First-principles data

crystal  symmetry  system  theory  remark  result  expt.
InGa3O6  Cm  -  DFT-r2SCAN  -  me* 0.23 mₑ  -
CuIr3Ni2  P3m1  -  DFT-r2SCAN  -  N(E) within ~0.2 eV of EF 0.860 states/eV per atom; degree of spin polarisation around EF -9.59 %; maximum local spin moment 0.925 μB  -
Mg2ZrHfO6  P4/mmm  -  SevenNet-l3i5 (machine-learned potential)  -  Voigt–Reuss–Hill shear modulus 65.74 GPa; isotropic Young's modulus in the Voigt–Reuss–Hill (VRH) scheme 173.6 GPa; elastic constant C11 244.7 GPa; elastic constant C12 163.7 GPa; elastic constant C13 74.77 GPa; elastic constant C33 332.2 GPa  -
Li4NbNi3O8  R-3m  -  PBE+U  -  magnetization M 0.31 μ_B/atom  -
2H-tungsten diselenide  -  -  PET-OMat-S+D3(BJ) (machine-learned potential)  -  mean atomic volume 20.0 Å^3/atom  volume = 20.15 Å³/atom (diffraction)
B1 lanthanum phosphide  -  +2.4% equibiaxial strain in (001)  PBE0  doubtful: the step to a band edge, which was taken from another method's bands, may not hold here  calculated energy gap 0.82 eV  -
Ga8Te3Se3S2  Pm  -  PET-OMAD-S+D3(BJ) (machine-learned potential)  -  Voigt–Reuss–Hill shear modulus 21.95 GPa; isotropic Young's modulus in the Voigt–Reuss–Hill (VRH) scheme 55.03 GPa; VRH Poisson's ratio 0.254  -
PbSnSTe  Pmm2  +1.5% equibiaxial strain in (001)  DFT (LDA)  -  calculated energy gap 0.00 eV  -
Hf2CoPt3Si4  P-4m2  +1.5% biaxial strain in the (001) plane  DFT-PBE  -  lattice parameter a 3.963 Å; lattice constant c 9.961 Å; density ρ 11.82 g/cm³; average nearest-neighbor distance 2.466 Å; shortest Hf nearest-neighbour distance 3.003 Å; longest Hf–X distance (X = first-shell neighbor) 3.270 Å  -
K2Ag2SeTe  P4mm  under uniaxial strain of +2.4% in the [001] direction  DFT-PBEsol  -  E_strained − E_unstrained 1.302 meV per atom; uniaxial stress (tension positive) 0.638 GPa  -
In2SbAs  I-42m  -  PBE0  doubtful: it includes the strain energy of another functional's geometry  total energy with respect to the P-4m2 configuration with 33% unlike-atom pairs -2.227 meV per atom  -
Ba2HfTe4  I4/mmm  +2.4% equibiaxial strain in (001)  DFT-PBEsol  -  lattice parameter a 5.622 Å; lattice constant c 17.01 Å; density ρ 5.952 g/cm³; average nearest-neighbor distance 2.972 Å; shortest Te nearest-neighbour distance 2.811 Å; longest Te–X distance (X = first-shell neighbor) 2.852 Å  -
ZrPtP2Br2  Pm  -  SevenNet-l3i5+D3(BJ) (machine-learned potential)  doubtful: it relaxed to a cell whose proportions differ from the given one's by over 8%  Voigt–Reuss–Hill shear modulus 9.27 GPa; isotropic Young's modulus in the Voigt–Reuss–Hill (VRH) scheme 24.61 GPa  -
K2Na2OI2  I4/mmm  +2.4% equibiaxial strain in (001)  DFT-PBEsol  -  lattice parameter a 5.337 Å; lattice constant c 15.32 Å; density ρ 2.999 g/cm³; average nearest-neighbor distance 2.588 Å; shortest Na nearest-neighbour distance 2.208 Å; longest Na–X distance (X = first-shell neighbor) 2.208 Å  -
AuFeOS  R3m  -  DFT-r2SCAN  -  maximum local spin moment 1.977 μB  -
zinkosite (zinc sulfate)  -  -3% equibiaxial strain in (100), other strain components zero  DFT-PBE  -  E_strained − E_unstrained 11.22 meV per atom; half-trace of the in-plane stress tensor (compression negative) -4.720 GPa  -